RbMgCsF4 in I4mm, No. 107 | RPA@r²SCAN | formation energy -3.34 eV per atom
ZnCN2 in R-3m, No. 166 | r2SCAN | formation energy -0.12 eV per atom
Ti2Cd in I4/mmm, No. 139 | PBEsol | formation energy -0.10 eV per atom
Y4AsBiSb2 in Cmmm, No. 65 | LDA | formation energy -1.30 eV per atom
MgLiTe2 in Amm2 | PET-MAD-S 1.6 (machine-learned potential) | formation energy -0.79 eV per atom
Cu2CdGeS2Se2 in C2, No. 5 | PET-OMAD-S (machine-learned potential) | formation energy -0.38 eV per atom
Ca2La4PdPt5 in I4/mmm, No. 139 | HSE06 | formation energy -1.07 eV per atom
MnAlPb in I4mm | RPA@PBEsol (remark: doubtful: it includes the strain energy of another functional's geometry) | formation energy 0.21 eV per atom
ZnGePAs in R3m | PBEsol | formation energy -0.13 eV per atom
ZrHf2B6 in P6/mmm, No. 191 | PET-OMat-S (machine-learned potential) | formation energy -1.00 eV per atom
Li2ScAlO4 in I-42m, No. 121 | r2SCAN | formation energy -3.03 eV per atom
MgMn2P2 in P-3m1, No. 164 | PET-OMat-S (machine-learned potential) | formation energy -0.46 eV per atom
PdPtH6 in R-3, No. 148 | SevenNet-l3i5 (machine-learned potential) | formation energy 0.13 eV per atom
hexagonal TiB2 | AM05 | formation energy -1.13 eV per atom [experiment: formation enthalpy = -323.9 kJ/mol, or -1.119 eV/atom]
TaPt in P4/nmm, No. 129 | SCAN | formation energy -0.76 eV per atom
MoNi2 in Fd-3m, No. 227 | PET-OMat-S (machine-learned potential) | formation energy -0.01 eV per atom
Au3AsSe4 in P-43m | HSE06 | formation energy 0.22 eV per atom
ZrTiV2N2 in Pm, No. 6 | PBEsol | formation energy -1.18 eV per atom
MnReAl10 in Imm2, No. 44 | AM05 | formation energy -0.17 eV per atom
AgIrS2 in R3m, No. 160 | r²SCAN+D3(BJ)-ATM (remark: doubtful: it includes the strain energy of another functional's geometry) | formation energy -0.32 eV per atom
WRe2S2Se4 in Cm, No. 8 | HSE06+D3(BJ) | formation energy -0.50 eV per atom
PtNi3 in R-3m, No. 166 | RPA@PBEsol (remark: doubtful: it includes the strain energy of another functional's geometry) | formation energy -0.01 eV per atom
GaAl2BSb4 in Pm | HSE06 | formation energy -0.03 eV per atom
MgHN in Ama2 | vdW-DF3-opt1 | formation energy -0.76 eV per atom
SrGeS2 in Pm, No. 6 | MS1 | formation energy -1.26 eV per atom
LaOsSi3 in I4mm, No. 107 | revTPSS | formation energy -0.70 eV per atom
Cd3InGa2Sb3S3 in Cm, No. 8 | HSE06 | formation energy -0.47 eV per atom
Pd2In2Sn in P-3m1, No. 164 | GAM | formation energy -0.41 eV per atom
Ir4Cu in I4/m | PET-OMat-S (machine-learned potential) | formation energy 0.06 eV per atom
SrPd2Ga3 in P6/mmm, No. 191 | r2SCAN | formation energy -0.65 eV per atom
TiPtSi in F-43m, No. 216 | vdW-DF-cx (remark: doubtful: it includes the strain energy of another functional's geometry) | formation energy -0.94 eV per atom
Mg3Cd4S5Se2 in R3m, No. 160 | MACE-MPA-0 (machine-learned potential) | formation energy -0.93 eV per atom